Computed values

| Compound | Space group | System | Theory | Remark | Result | lab value |
|---|---|---|---|---|---|---|
| Mg2Pt | Fm-3m | - | DFT-r2SCAN | - | V/N 20.1 Å^3/atom | - |
| La₃Au | P4/mmm | - | DFT-r2SCAN | - | magnetic moment per atom 0.29 μ_B/atom | - |
| Li₂NbN₂ | P-3m1 | - | DFT-r2SCAN | - | E_form -0.97 eV/atom | - |
| YRuP | P4/nmm | wavelength: 450, thickness: 10 | DFT-PBEsol | - | chroma in the L*a*b* color space 8; solar absorption efficiency of a flat surface 47 %; daylight transmittance at a film thickness of 10 nm 24 %; width of the photon-energy interval showing hyperbolic behaviour 0.00 eV; reflectivity difference ΔR between polarisations at λ = 450 nm 21 points | - |
| Li3RhH4 | Pmmm | - | DFT-r2SCAN | - | ρ_calc 3.38 g cm⁻³; energy of cohesion 2.85 eV/atom; density of states at the Fermi level 0.107 per eV per atom | - |
| Chevrel-phase AgMo₆Se₈ | - | - | DFT-r2SCAN | - | magnetic moment per atom 0.00 μ_B/atom | - |
| Sm₂CuCoO₆ | R-3 | - | DFT-r2SCAN | 4f levels left out | calculated direct band gap 0.68 eV | - |
| AgO | Fm-3m | - | r2SCAN+rVV10 | - | ρ_calc 8.49 g cm⁻³; energy of cohesion 3.10 eV/atom; density of states at the Fermi level 0.645 per eV per atom | AgO (P21/c): density 7.4 g/cm³ (pycnometer) |
| Mg₃CuIn₂ | P4/mmm | - | DFT-r2SCAN | - | magnetic moment per atom 0.00 μ_B/atom | - |
| PbSnS3 | Pnma | - | r2SCAN+rVV10, averaged at 300 K | - | mean hole effective mass m_h* 0.69 m_0 | - |
| PbSnCl₄ | P2₁/m | - | r2SCAN, of the electrons alone, at long wavelengths | - | birefringence δ 0.124; n 2.190 | - |
| Ba3ThB24 | Im-3m | - | r2SCAN, from the optical spectrum | - | free-carrier plasma frequency ω_p 4.26 eV | - |
| Th3P4 | I-43d | - | DFT-HSE06 | - | calculated direct band gap 0.82 eV; ρ_calc 8.49 g cm⁻³; energy relative to the most stable decomposition products -102 meV atom⁻¹ | band gap 0.44 eV (experimental value quoted from Schoenes et al.), density 8.506 g/cm³ (X-ray) |
| NaB5C | Pnma | - | DFT-HSE06 | - | calculated direct band gap 2.31 eV | - |
| rutile SnO₂ | - | - | r2SCAN+rVV10 | - | V/N 12.0 Å^3/atom | volume 11.91 Å³/atom (diffraction) |
| Ca₂MgTl₃ | P4/mmm | wavelength: 300, thickness: 10 | DFT-PBEsol | - | smallest eigenvalue of the plasma frequency tensor 5.98 eV; 300 nm reflectivity 59 %; LSPR quality factor −ε′/ε″ (λ = 300 nm) 0.95; perceptual lightness L* 80; color coordinate a* 15; b* component in CIE L*a*b* color space -3 | - |